First-principles data

PBE+D3(BJ) predicts that a sheet of orthorhombic ordered W0.5Mo0.5Te2 in Pmn21 (2 monolayers) has a mean density of states in a window of roughly ±0.2 eV centred on EF of 0.233 states/eV per atom. DFT (PBE) gives a (111) film of TiH2 (titanium hydride) (~8 Å thick, outermost H replaced by F) a mean density of states in a window of roughly ±0.2 eV centred on EF of 0.633 states/eV per atom. DFT (PBE) gives a (001) film of SnBi (about 10 Å thick) a mean density of states in a window of roughly ±0.2 eV centred on EF of 0.552 states/eV per atom. DFT (PBE) gives the (010) facet of monoclinic NiCu5 in C2/m (5.4 Å thin film) (remark: doubtful) a mean density of states in a window of roughly ±0.2 eV centred on EF of 0.432 states/eV per atom. DFT (PBE) predicts that the (110) facet of B2 HfCo in Pm-3m (13.2 Å thin film) (remark: not the ground state) has a mean density of states in a window of roughly ±0.2 eV centred on EF of 0.618 states/eV per atom, a degree of spin polarisation around EF of 29.63 % and a maximum spin magnetic moment on a single atom of 1.052 μB. WC gives C54 titanium disilicide a mean density of states in a window of roughly ±0.2 eV centred on EF of 0.373 states/eV per atom. Experimentally, FeNi (alloy, Fm-3m) has an ordered moment of 2.6 μB (for Fe, neutron diffuse scattering). DFT (PBE) predicts that tetrataenite (FeNi) has a mean density of states in a window of roughly ±0.2 eV centred on EF of 0.629 states/eV per atom, an avg. Fermi velocity vF of 4.612 10⁵ m/s, a degree of spin polarisation around EF of -44.20 % and a maximum spin magnetic moment on a single atom of 2.664 μB. optB88-vdW predicts that the (010) facet of monoclinic ordered Hf0.5Ti0.5Si in P21/m (7.4 Å thin film) has a mean density of states in a window of roughly ±0.2 eV centred on EF of 0.591 states/eV per atom. DFT (PBE) gives the (110) facet of cubic MgLaHg2 in Fm-3m (7.9 Å thin film) a mean density of states in a window of roughly ±0.2 eV centred on EF of 0.884 states/eV per atom. DFT (PBEsol) predicts that the (111) facet of AuCu3-type YSn3 (5.4 Å thin film) has a mean density of states in a window of roughly ±0.2 eV centred on EF of 0.559 states/eV per atom. DFT (PBEsol) predicts that the (10-10) surface of AuCuSn2 in P-3m1 (14.9 Å film) has a mean density of states in a window of roughly ±0.2 eV centred on EF of 0.415 states/eV per atom. DFT (PBE) gives a (111) film of NiAs2 (nickel diarsenide) (~10 Å thick, outermost As replaced by P) a mean density of states in a window of roughly ±0.2 eV centred on EF of 0.384 states/eV per atom. DFT (PBEsol) predicts that the (111) facet of cubic NaPb3 in Pm-3m (8.4 Å thin film) has a mean density of states in a window of roughly ±0.2 eV centred on EF of 0.320 states/eV per atom. r2SCAN+rVV10 gives the (001) facet of tetragonal Pd4Se in P-421c (8.5 Å thin film) a mean density of states in a window of roughly ±0.2 eV centred on EF of 0.696 states/eV per atom. DFT (LDA) gives the (010) facet of o-zirconium ruthenium phosphide (7.7 Å thin film) a mean density of states in a window of roughly ±0.2 eV centred on EF of 0.716 states/eV per atom. DFT (PBEsol) predicts that the (010) facet of ζ-Fe2N-type ditungsten carbide (9.1 Å thin film) has a mean density of states in a window of roughly ±0.2 eV centred on EF of 0.553 states/eV per atom.